Calculated properties

La₂O₉Zr₃ (space group P1̄, triclinic) by hybrid DFT (HSE06) => theoretical least direct gap 5.43 eV
I₂Pb (space group C2/m, monoclinic) by r2SCAN+rVV10 => lowest optical vibration at Γ 16 cm⁻¹, highest vibration at Γ, with the longitudinal shift 121 cm⁻¹, least principal static permittivity 10.79
As₂PdRb₂ (space group Cmcm, orthorhombic) by hybrid DFT (HSE06) => theoretical least direct gap 1.78 eV
BrCuGa₂S₃ (space group Cm, monoclinic) by DFT (r2SCAN) => least direct gap in r2SCAN, from whose bands the model starts 1.28 eV
ordered CsTe₀.₅Se₁.₅ (space group Cm, monoclinic), wavelength: 2090 by crystal optics for second-harmonic generation (r2SCAN+rVV10's bands, shifted to HSE06's gap) => walk-off of the best phase-matched direction at 2090 nm 3.0 degrees, birefringence at 2090 nm 0.159, shortest phase-matched harmonic 491 nm
CaP₂Zn (space group P4/mmm, tetragonal) by DFT (r2SCAN) => net magnetic moment 0.00 μB/atom
CO₆SeSr₂ (space group P2₁/m, monoclinic) by DFT (r2SCAN) => formation energy -2.24 eV/atom
N₂Na₂O₅ (space group C2, monoclinic) by DFT (r2SCAN) => formation energy -0.94 eV/atom
NaSn2SbS4 (space group Cm) by r2SCAN+rVV10 => volume 24.8 Å³/atom
AuCu3-type Tl₃Y by r2SCAN, for the best-conducting or the mean polarisation => energy of the lowest plasmon for the best-conducting or the mean polarisation 11.06 eV
Li₂O₃Ti (space group Imm2, orthorhombic) by G0W0 with the Bethe-Salpeter equation (from r2SCAN) => energy of the lowest direct exciton by G0W0 and the Bethe-Salpeter equation 4.18 eV, theoretical binding energy of the exciton that the optical gap counts 0.75 eV
ZnSb2O3Cl2 (space group Pnma) by r2SCAN+D4 => volume 19.2 Å³/atom; vs lab value: volume = 19.29 Å³/atom (298 K, diffraction)
Hg₂MgY (space group Fm3̄m, cubic) by phonons alone in PBEsol, at 300 K, with spin-orbit coupling => phonon-limited resistivity at 300 K, with spin-orbit coupling 12.63 μΩ cm, mean free path of electrons at 300 K, with spin-orbit coupling 11.5 nm
B2 PdAl (space group Pm-3m), wavelength: 633, thickness: 10 by PBEsol, from the optical spectrum => plasma energy of the free electrons 8.12 eV
kyawthuite (BiO₄Sb) by hybrid DFT (HSE06) => volume 13.2 Å³/atom; vs lab value: volume = 12.86 Å³/atom (293 K, diffraction)
HgB2S4 (space group P-1) by r2SCAN+rVV10 => density 3.84 g/cm³, energy above competing phases 39 meV/atom, cohesive energy 4.04 eV/atom
CsHgBr3 (space group P3121) by r2SCAN+rVV10 => density 5.30 g/cm³, energy above competing phases -10 meV/atom, cohesive energy 2.38 eV/atom
Bi₄Cd₂I₂O₇ (space group P2₁, monoclinic) by r2SCAN+D4 => volume 20.6 Å³/atom
Cl₆KNb (space group R3, rhombohedral) by r2SCAN+rVV10 => density 2.49 g/cm³, cohesive energy 3.72 eV/atom
MgSiZn (space group F4̄3m, cubic) by DFT (r2SCAN) => volume 17.6 Å³/atom
K3TlCl4 (space group Pm-3m) by hybrid DFT (HSE06) => theoretical band gap 4.03 eV
BiH₂Rb₃Sn (space group R3m, rhombohedral) by r2SCAN+rVV10 => net magnetic moment 0.00 μB/atom
Ga₃Re₂Sc₃ (space group P6₃/mcm, hexagonal) by DFT-PBE => net magnetic moment 0.00 μB/atom
O₆Ti₂Zr (space group Pbcn, orthorhombic) by DFT (r2SCAN) => net magnetic moment 0.00 μB/atom
Ba₂NbO₅STi (space group P4mm, tetragonal) by DFT (r2SCAN) => density 5.67 g/cm³, energy above competing phases 106 meV/atom, cohesive energy 6.19 eV/atom, states at Fermi level 0.16 per eV per atom
AlBiGaSb (space group R3m, rhombohedral), temperature: 300, grain: 50 by Boltzmann equation in PET-OMAD (on a structure that the potential relaxed and DFT didn't) => free path beyond which half of the heat is carried at 300 K by the Boltzmann equation in a learned potential 127.1 nm, mean lattice thermal conductivity in grains of 50 nm at 300 K by the Boltzmann equation in a learned potential 3.9 W/(m K)
ThZrP2 (space group R-3m) by DFT (r2SCAN) => net magnetic moment 0.00 μB/atom
Cd2PI (space group I-42d) by DD-RSH-CAM with spin-orbit coupling => theoretical band gap 2.30 eV
LaB6 (space group Pm-3m) by linear response in PBEsol => electron-phonon coupling λ 0.22; vs lab value: electron–phonon coupling constant = 0.33 (by McMillan's formula, from superconducting transition temperature)
Ca2BiH2 (space group I4/mmm) by DFT-PBEsol => theoretical band gap 0.00 eV
LuMn2Si2 (space group I4/mmm) by DFT (r2SCAN) => theoretical band gap 0.00 eV
wulfenite (MoO₄Pb) (space group I4₁/a, tetragonal) by r2SCAN, of the electrons alone, at long wavelengths => birefringence 0.094, refractive index 2.242; vs lab value: size of the birefringence = 0.12 (wulfenite, single crystal, at 589 nm), refractive index = 2.402 (wulfenite, tetragonal, at 671 nm)